DFT results

post-perovskite MgGeO3 by LDA -> calculated direct band gap 2.908 eV; vs experimental value: MgGeO3 (Pbca): optical gap = 5.68 eV (polycrystal, 295 K, diffuse reflectance)